| Crystal | Symmetry | Case | Theory | Remark | Result | expt. |
|---|---|---|---|---|---|---|
| Ba₂SrO₃ | #164 | neutral copper at an interstitial site, 24-atom cell, from the pure elements | SevenNet-0 (machine-learned potential) | - | defect formation enthalpy ΔHf 2.73 eV | - |
| BaSr₂Ti₃O₉ | #164 | titanium-site vanadium (site 1 of 2), 1 in 9 | r2SCAN meta-GGA | - | substitutional energy 2.43 eV | - |
| sphalerite-type CdSe | - | cadmium-site indium, 1 in 16 | GGA-PBEsol | - | substitutional energy 0.64 eV | - |
| Mg2PCl | P-6m2 | (11-20) surface, 13.4 Å film | GGA-PBEsol | - | VBM depth below vacuum 4.97 eV | - |
| HfIrSi₂(100) surface | #31 | 12.1 Å film | GGA-PBE | - | DOS near EF (about ±0.2 eV) 0.428 states/eV per atom | - |
| Pb₄C₃Ge | #115 | neutral carbon vacancy defect (site 1 of 2), 32-atom cell | r2SCAN meta-GGA | - | DOS near EF (about ±0.4 eV) 0.226 states/eV per atom | - |
| GeSi₅(112̄0) surface | #156 | 5.8 Å film, hydrogen-capped | GGA-PBE | - | VBM depth below vacuum 4.82 eV | - |
| CuAl2-type AgIn₂(101) surface | - | 8.9 Å film | WC | doubtful: it includes the strain energy of another functional's geometry | surface energy 0.66 J m⁻² | - |
| alpha-PbO | - | neutral oxygen vacancy defect, 32-atom cell, Pb-rich | GGA-PBE | doubtful: it includes the strain energy of another functional's geometry | defect formation enthalpy ΔHf 1.06 eV | - |
| SrCa3 | Pm-3m | - | SevenNet-l3i5 (machine-learned potential) | - | Voigt–Reuss–Hill shear modulus 6.58 GPa; Young's modulus (Voigt–Reuss–Hill average) 17.06 GPa; mixing energy relative to Sr and Ca in the Fm3̄m structure 13.29 meV/atom; polycrystalline Poisson's ratio ν (Hill average) 0.295; longitudinal wave speed cL in a polycrystal 3.451 km/s; isotropic aggregate VS 1.860 km/s | - |
| KAgBr₂ | #164 | neutral bromine vacancy defect, 36-atom cell | GGA-PBEsol | - | mean radial shift ⟨Δr⟩ of the defect's first neighbours (negative if inward) 0.054 Å; largest host-atom relaxation distance 0.101 Å | - |
| TiPt₃SSe₇ | #6 | - | r2SCAN meta-GGA | - | DOS near EF (about ±0.4 eV) 0.121 states/eV per atom | - |
| PdSn(010) surface | #62 | 3.9 Å film | GGA-PBEsol | - | mean nearest-neighbour distance 2.678 Å; separation of the film's two opposite outermost atomic planes 3.066 Å; minimum interatomic distance 2.678 Å | - |
| Rb2CaSnCl6 | R3 | - | B3LYP | - | calculated maximum gap around the Fermi energy 5.032 eV; calculated highest occupied to lowest unoccupied eigenvalue gap 5.032 eV | - |
| alpha-Ta2C | P-3m1 | (10-10) surface, 13.4 Å film | GGA-PBEsol | - | WF 3.72 eV | - |
| AlIn5As6 | Cm | - | PET-OMAD-S (machine-learned potential) | - | ΘD (elastic) 244.5 K | - |
| LaOI | #129 | ultrathin sheet, 1 layer | PBE+D3(BJ) | - | EA 3.08 eV | - |
| open-framework Si (Si24) | Cmcm | neutral Si interstitial, 36-atom cell | GGA-PBE | - | calculated highest occupied to lowest unoccupied eigenvalue gap 0.000 eV | - |
| sulvanite-type Cu3TaS4 | P-43m | - | GGA-PBEsol | - | lattice parameter a 5.441 Å | a = 5.514 Å (powder) |
| Al5P3As2 | R3m | - | PET-OMAD-S+D3(BJ) (machine-learned potential) | - | lowest optical phonon frequency at Γ (imaginary shown as negative) 50.85 1/cm | - |
| TaCrAlC | #164 | tantalum-site titanium, 25% Ti | LDA (VWN) | doubtful: the average over energy may be far from the value at the Fermi level itself, and can even change the other way | DOS near EF (about ±0.4 eV) 0.580 states/eV per atom | - |
| Bi₂Sb₂Se₃Te₃(010) surface | #8 | 4.2 Å film | GGA-PBE | - | VBM depth below vacuum 4.97 eV | - |
| AlBN2 | P-6m2 | - | rVV10 | - | cell volume per atom 11.8 Å3/atom | - |
| BiSbSeTe₂ | #160 | - | PET-OMAD-S+D3(BJ) (machine-learned potential) | - | lowest optical phonon frequency at Γ (imaginary shown as negative) 57.80 1/cm | - |